Simulation summary

With GGA-PBEsol, we obtain for PbSi3C4 (No. 38) a density of 5.847 g/cm³, a mean distance to the nearest neighbour of 1.925 Å, a lattice constant a of 3.231 Å, a lattice constant b of 6.503 Å, a lattice constant c of 9.180 Å and a mean distance from the Pb site to its 4 nearest neighbours of 2.158 Å.
With GGA-PBEsol, we obtain for a two-dimensional structure of WSe2 (tungsten diselenide) an electron affinity of 3.5 eV.
Measurements on unstrained LiNbO3 (R3c) find a volume of 10.62 Å³/atom (293 K, diffraction). With GGA-PBE, we obtain for ferroelectric lithium niobate (No. 161) (+2.4% uniaxial deformation along [11-20]) a volume of 11 Å³ per atom.
Calculations on Zr5CN4 (R-3m) (at 6 GPa) with GGA-PBEsol yield a density of states within about 0.2 eV of the Fermi level of 0.319 states/eV per atom.
Calculations on ScGaAl2N4 (Cm) (+1.6% biaxial strain in the (010) plane) with MACE-MPA-0 (machine-learned potential) yield a volume of 12 Å³ per atom.
Experiment gives unstrained FeNi3 (Pm-3m) a saturation moment per atom of 1.183 μB (magnetic induction). With GGA-PBE, we obtain for FeNi3 (No. 166) (+1% (0001) biaxial strain) a net moment of 1.1 μB per atom.
As measured, Au (Fm-3m) has a volume of 16.88 Å³/atom (293 K, diffraction). With LDA, we obtain for 4H-gold a volume of 17 Å³ per atom.
With r²SCAN, we obtain for Au2KRb (No. 225) (at p = 4 GPa) (remark: without LO-TO splitting) a top optical phonon of 134 cm⁻¹.
With GGA-PBE, we obtain for Cu5Mn (No. 10) (+2.25% uniaxial deformation along [001]) a longest distance from Cu to its first shell of neighbours of 2.649 Å and a mean transverse strain of -0.536 %.
With r²SCAN+rVV10, we obtain for Mo2TaNb (No. 225) a density of states within about 0.2 eV of the Fermi level of 0.557 states/eV per atom.
Calculations on Re2YSiC (No. 63) (at p = 8 GPa) with PW91 yield a density of states within about 0.2 eV of the Fermi level of 0.422 states/eV per atom.
With GGA-PBE, we obtain for TiSnMg2O6 (No. 123) (remark: doubtful) a hole mass (harmonic mean over directions) of 1.456 m_e.